CdZnGe2As4 (space group I-4), +1.6% uniaxial strain along [001] by CHGNet 0.3.0 (machine-learned potential) => average volume per atom 25.2 Å3/atom
paraelectric LiNbO3 by PBEsol+U => average volume per atom 10.6 Å3/atom [experiment: volume = 10.29 Å³/atom (diffraction)]
tetragonal ordered CaSe0.8Te0.2 (space group I4/m) by HSE06 hybrid DFT => average volume per atom 27.5 Å3/atom
monoclinic Cs2 H4 In1 K1 (space group Cm) by SevenNet-0 (machine-learned potential) => average volume per atom 28.1 Å3/atom
WMo2Se4Te2 (space group P3m1) by rev-vdW-DF2 => average volume per atom 22.7 Å3/atom
NaCl-type HgO, under 12 GPa pressure by MS2 => average volume per atom 13.3 Å3/atom [experiment: HgO (Imm2) at ambient pressure: volume = 16.13 Å³/atom (diffraction)]
tetragonal Ge1 Pt1 Si1 Zr2 (space group I4/m) by DFT (PBEsol) => average volume per atom 17.0 Å3/atom
orthorhombic Ru6 Si5 Ti1 (space group Cmmm) by HSE06 hybrid DFT => average volume per atom 12.5 Å3/atom
PbSnZnSe3 (space group P3m1) by r2SCAN meta-GGA (remark: doubtful: it relaxed to a cell whose proportions differ from the given one's by over 8%) => average volume per atom 27.4 Å3/atom
tetragonal B2 La1 Re2 (space group I4/mmm) by PET-OMat-S (machine-learned potential) => average volume per atom 17.3 Å3/atom
orthorhombic Cu1 Ta2 (space group Fmmm) by vdW-DF-cx => average volume per atom 15.7 Å3/atom
trigonal O3 Sr2 Zn1 (space group P-3m1) by PBEsol+D3(BJ) => average volume per atom 13.8 Å3/atom
trigonal C3 Mo1 Si1 V1 (space group P3m1) by DFT (PBEsol) => average volume per atom 11.3 Å3/atom
orthorhombic N (space group Immm), under 4.5 GPa pressure by r²SCAN+D3(BJ) => average volume per atom 13.9 Å3/atom
tetragonal Ba6 Bi3 N2 (space group I4/mmm), uniaxial [110] strain of -2% by HSE06 hybrid DFT (remark: doubtful: it relaxed to a cell whose proportions differ from the given one's by over 8%) => average volume per atom 37.3 Å3/atom
tetragonal Hf1 In1 Pd2 (space group P4/mmm), (001) in-plane biaxial strain of +1.6% by MS-B86bl => average volume per atom 18.2 Å3/atom
monoclinic In2 Ni3 Pd2 (space group C2/m) by MACE-MPA-0 (machine-learned potential) => average volume per atom 14.8 Å3/atom
Mo2In2C (space group P63/mmc), +2% biaxial strain in the (0001) plane by DFT (PBEsol) => average volume per atom 16.8 Å3/atom
tetragonal ordered GaP0.875Sb0.125 (space group I-42m) by DFT (PBEsol) => average volume per atom 21.0 Å3/atom
trigonal C4 Cr2 Si1 Zr1 (space group P3m1) by MACE-MPA-0 (machine-learned potential) => average volume per atom 11.4 Å3/atom
CuPt-ordered InAs0.5Sb0.5 by r2SCAN meta-GGA => average volume per atom 31.8 Å3/atom
face-centered cubic Ag, (111) in-plane biaxial strain of -1.5% by DFT-LDA (remark: doubtful: the k-mesh, or the interpolation on it, may be too coarse) => average volume per atom 16.0 Å3/atom [experiment: unstrained Ag (Fm-3m): volume = 17.05 Å³/atom (293 K, diffraction)]
TiTaPt2AlCu3 (space group Pmm2), -1% biaxial strain in the (001) plane by EAM (force field) (remark: doubtful: it relaxed to a cell whose proportions differ from the given one's by over 8%) => average volume per atom 14.1 Å3/atom
orthorhombic Bi1 Se4 Ta1 (space group Pnna) by DFT (PBEsol) => average volume per atom 25.7 Å3/atom
monoclinic Au1 Mg8 Pd2 Pt4 Zn1 (space group P2/m) by HSE06 hybrid DFT => average volume per atom 16.1 Å3/atom
orthorhombic Cl (space group Cmce) by vdW-DF-cx => average volume per atom 24.7 Å3/atom [experiment: volume = 28.35 Å³/atom (100 K, diffraction)]
ZrMo3Se2Te6 (space group P3m1) by vdW-DF2 => average volume per atom 29.3 Å3/atom
triclinic As1 Bi1 O5 Zn1 (space group P-1) by DFT (PBEsol) => average volume per atom 13.3 Å3/atom
monoclinic Ba1 Pt4 Sr3 Te4 (space group C2/m), uniaxial [010] strain of -1% by MACE-MPA-0 (machine-learned potential) => average volume per atom 27.6 Å3/atom
WMoO6 (space group P3m1), P3m1 order with 67% unlike pairs by DFT (PBEsol) => average volume per atom 14.0 Å3/atom
InGaS3 (space group P61) by DFT (PBEsol) => average volume per atom 23.3 Å3/atom
rhombohedral Cd1 Hg2 Mg1 Se4 (space group R3m) by r2SCAN meta-GGA => average volume per atom 28.6 Å3/atom